DFT results

GeSb$_{2}$S$_{4}$ (No. 160), +0.75% biaxial strain in the (0001) plane by rev-vdW-DF2 → lattice parameter along the a axis 3.892 Å, lattice parameter c 37.37 Å, ρ 4.516 g/cm³, mean nearest-neighbour distance 2.668 Å, shortest Sb–X distance (X in the first shell) 2.670 Å, distance from Sb to its farthest first-shell neighbor 2.921 Å
Ag<sub>2</sub>O<sub>4</sub>PbTi (#164), under 4 GPa pressure by LDA → lattice parameter along the a axis 3.128 Å, lattice parameter c 12.74 Å, ρ 8.223 g/cm³, mean nearest-neighbour distance 2.040 Å, mean bond length between the Ti site and its 6 nearest neighbours 2.028 Å
SnSSe (No. 9), -0.8% uniaxial strain along [010] by r²SCAN → lattice parameter along the a axis 8.445 Å, b-axis lattice constant 8.463 Å, lattice parameter c 6.564 Å, ρ 4.158 g/cm³, mean nearest-neighbour distance 2.458 Å, shortest Se–X distance (X in the first shell) 2.539 Å
ordered In$_{0.5}$Ga$_{0.5}$Te (No. 23), -1.2% biaxial strain in the (001) plane by PBEsol → lattice parameter along the a axis 6.748 Å, b-axis lattice constant 8.009 Å, lattice parameter c 8.230 Å, ρ 6.567 g/cm³, mean nearest-neighbour distance 2.851 Å, shortest In–X distance (X in the first shell) 2.804 Å
ZnFeLa$_{4}$O$_{8}$ (No. 1) by PBE+U → lattice parameter along the a axis 5.574 Å, b-axis lattice constant 5.842 Å, lattice parameter c 6.852 Å
ordered W$_{0.5}$Mo$_{0.5}$O$_{3}$ (No. 123) by PBE → lattice parameter along the a axis 5.405 Å, lattice parameter c 3.821 Å, ρ 5.590 g/cm³, mean nearest-neighbour distance 1.909 Å
NiRuGeSi (No. 4), -1% uniaxial strain along [010] by PBEsol → lattice parameter along the a axis 4.652 Å, b-axis lattice constant 4.589 Å, lattice parameter c 4.710 Å, ρ 8.604 g/cm³, mean nearest-neighbour distance 2.397 Å, shortest Si–X distance (X in the first shell) 2.402 Å
Bi$_{2}$Cd$_{2}$Te$_{5}$ (No. 164), -0.75% uniaxial strain along [1-100] by rev-vdW-DF2 → lattice parameter along the a axis 4.503 Å, lattice parameter c 17.17 Å, ρ 7.017 g/cm³, mean nearest-neighbour distance 2.982 Å, shortest Cd–X distance (X in the first shell) 2.772 Å, distance from Cd to its farthest first-shell neighbor 2.773 Å
ordered Ga$_{0.6}$Al$_{0.4}$As$_{0.6}$Sb$_{0.4}$ (No. 119) by PBE → lattice parameter along the a axis 4.204 Å, lattice parameter c 29.62 Å, ρ 4.640 g/cm³, mean nearest-neighbour distance 2.547 Å, shortest As–X distance (X in the first shell) 2.520 Å, distance from As to its farthest first-shell neighbor 2.524 Å
TiTaSi$_{2}$ (No. 65), -2% biaxial strain in the (001) plane by PBEsol → lattice parameter along the a axis 3.468 Å, b-axis lattice constant 4.403 Å, lattice parameter c 7.652 Å, ρ 8.101 g/cm³, mean nearest-neighbour distance 2.564 Å, shortest Ti–X distance (X in the first shell) 2.545 Å
AlB$_{3}$N$_{2}$As$_{2}$ (No. 25), at 4 GPa by rev-vdW-DF2 → lattice parameter along the a axis 3.161 Å, b-axis lattice constant 5.847 Å, lattice parameter c 5.469 Å, ρ 3.897 g/cm³, mean nearest-neighbour distance 1.624 Å, shortest B–X distance (X in the first shell) 1.372 Å
Ta4VC5 (R-3m), -1% biaxial strain in the (0001) plane by PBE → lattice parameter along the a axis 3.105 Å, lattice parameter c 38.39 Å, ρ 12.97 g/cm³, mean nearest-neighbour distance 2.192 Å, shortest V–X distance (X in the first shell) 2.138 Å, distance from V to its farthest first-shell neighbor 2.138 Å
ZnBe$_{3}$O$_{4}$ (No. 121) by PBEsol → lattice parameter along the a axis 4.026 Å, lattice parameter c 7.854 Å, ρ 4.080 g/cm³, mean nearest-neighbour distance 1.696 Å, shortest O–X distance (X in the first shell) 1.655 Å, distance from O to its farthest first-shell neighbor 1.685 Å
CoZnTlF$_{6}$ (No. 163) by PBE+U → lattice parameter along the a axis 5.609 Å, lattice parameter c 9.040 Å
PtPdSe$_{2}$S$_{2}$, sheet by PBEsol → lattice parameter along the a axis 5.514 Å, b-axis lattice constant 5.618 Å, mean nearest-neighbour distance 2.280 Å, vertical distance between the top and bottom atoms 1.653 Å, shortest Se–X distance (X in the first shell) 2.388 Å, distance from Se to its farthest first-shell neighbor 2.414 Å
CrP$_{2}$O$_{7}$ (No. 4) by PBE+U → lattice parameter along the a axis 4.802 Å, b-axis lattice constant 8.077 Å, lattice parameter c 6.936 Å, conventional-cell β 105.6 °
In$_{3}$Co$_{4}$Au (No. 187), at 7.5 GPa by PBEsol → lattice parameter along the a axis 2.824 Å, lattice parameter c 17.65 Å, ρ 10.58 g/cm³, mean nearest-neighbour distance 2.533 Å, shortest In–X distance (X in the first shell) 2.699 Å, distance from In to its farthest first-shell neighbor 2.824 Å
Sn$_{2}$ScKO$_{6}$ (No. 25), +1.5% biaxial strain in the (010) plane by PBE → lattice parameter along the a axis 3.502 Å, b-axis lattice constant 7.755 Å, lattice parameter c 5.290 Å, ρ 4.825 g/cm³, mean nearest-neighbour distance 2.107 Å, shortest Sn–X distance (X in the first shell) 1.995 Å
ordered CaSn$_{0.5}$Ge$_{0.5}$F$_{4}$ (No. 99), at 3 GPa by r2SCAN+rVV10 → lattice parameter along the a axis 4.075 Å, lattice parameter c 9.323 Å, ρ 4.542 g/cm³, mean nearest-neighbour distance 2.141 Å, shortest Sn–X distance (X in the first shell) 2.104 Å, distance from Sn to its farthest first-shell neighbor 2.187 Å
FeHf$_{10}$Sb$_{5}$ (No. 97) by PBE → lattice parameter along the a axis 11.01 Å, lattice parameter c 5.550 Å
Cr$_{2}$PBr$_{2}$I (No. 25) by rev-vdW-DF2 → lattice parameter along the a axis 3.658 Å, b-axis lattice constant 5.363 Å, lattice parameter c 7.466 Å, ρ 4.781 g/cm³, mean nearest-neighbour distance 2.492 Å
In$_{2}$CdSe$_{4}$ (No. 121), -2.4% biaxial strain in the (001) plane by PBEsol → lattice parameter along the a axis 5.633 Å, lattice parameter c 12.09 Å, ρ 5.697 g/cm³, mean nearest-neighbour distance 2.602 Å, shortest In–X distance (X in the first shell) 2.595 Å, distance from In to its farthest first-shell neighbor 2.595 Å; vs observed: unstrained In2CdSe4 (tetragonal pseudocubic, P-42m): density 5.54 g/cm³
CuSr$_{2}$Cl$_{4}$I$_{2}$ (No. 139) by r²SCAN (remark: doubtful) → lattice parameter along the a axis 7.924 Å, lattice parameter c 9.486 Å, shortest Cl–X distance (X in the first shell) 2.374 Å, distance from Cl to its farthest first-shell neighbor 2.374 Å
FeMnP$_{2}$S$_{6}$, sheet by PBEsol → lattice parameter along the a axis 5.865 Å, mean nearest-neighbour distance 2.133 Å, vertical distance between the top and bottom atoms 3.126 Å
Ni$_{2}$PdRuGe$_{4}$ (No. 6) by PBEsol → lattice parameter along the a axis 5.673 Å, b-axis lattice constant 3.227 Å, lattice parameter c 6.207 Å, ρ 8.992 g/cm³, mean nearest-neighbour distance 2.398 Å, conventional-cell β 90.20 °
CrVTaC (No. 164) by LDA → lattice parameter along the a axis 2.940 Å, lattice parameter c 12.57 Å, ρ 10.45 g/cm³, mean nearest-neighbour distance 2.192 Å, shortest Ta–X distance (X in the first shell) 2.154 Å, distance from Ta to its farthest first-shell neighbor 2.154 Å
Sn$_{2}$AlAuO$_{6}$ (No. 25), at 5 GPa by PBEsol → lattice parameter along the a axis 3.384 Å, b-axis lattice constant 9.189 Å, lattice parameter c 3.950 Å, ρ 7.535 g/cm³, mean nearest-neighbour distance 1.964 Å
NiPtSi$_{2}$ (No. 26) by PBEsol → lattice parameter along the a axis 3.451 Å, b-axis lattice constant 5.777 Å, lattice parameter c 5.348 Å, ρ 9.655 g/cm³, mean nearest-neighbour distance 2.318 Å, shortest Ni–X distance (X in the first shell) 2.295 Å
HfPtTe4 (P2/m), at 2 GPa by r2SCAN+D3(BJ) → lattice parameter along the a axis 6.152 Å, b-axis lattice constant 3.979 Å, lattice parameter c 6.681 Å, ρ 8.978 g/cm³, mean nearest-neighbour distance 2.745 Å, shortest Te–X distance (X in the first shell) 2.696 Å
Zn2AsBr (R3m), +0.75% uniaxial strain along [11-20] by LDA → lattice parameter along the a axis 4.044 Å, lattice parameter c 19.84 Å, ρ 5.033 g/cm³, mean nearest-neighbour distance 2.395 Å, shortest Zn–X distance (X in the first shell) 2.311 Å, distance from Zn to its farthest first-shell neighbor 2.347 Å
Al$_{2}$Ba$_{3}$Si$_{2}$ (No. 71), +0.5% biaxial strain in the (001) plane by r²SCAN → lattice parameter along the a axis 4.327 Å, b-axis lattice constant 5.167 Å, lattice parameter c 19.89 Å, ρ 3.899 g/cm³, mean nearest-neighbour distance 2.978 Å, shortest Al–X distance (X in the first shell) 2.553 Å; vs observed: Al2Ba3Si2 (Immm): a = 4.204, b = 5.081, c = 19.57 Å (diffraction, on the paper's own axes)
CrCl$_{3}$, sheet by PBE → lattice parameter along the a axis 6.051 Å, mean nearest-neighbour distance 2.357 Å, vertical distance between the top and bottom atoms 2.672 Å